| Crystal | Symmetry | Case | Method | Remark | Result | observed |
|---|---|---|---|---|---|---|
| MgZnO2 | P4/mmm | - | PBE | - | calculated smallest direct gap 2.927 eV | MgZnO2 (alloy, P63mc): band gap = 4.5 eV (film) |
| Y3Sc4N7 | C2/m | neutral yttrium vacancy (VY) (site 2 of 2), periodic cell with 42 atoms | r²SCAN+rVV10 | doubtful: the moment doesn't fit the electron count, so bands are partly filled on this k-mesh | total spin magnetic moment of the cell 1.556 μ_B; highest spin moment of any atom 0.214 μ_B | - |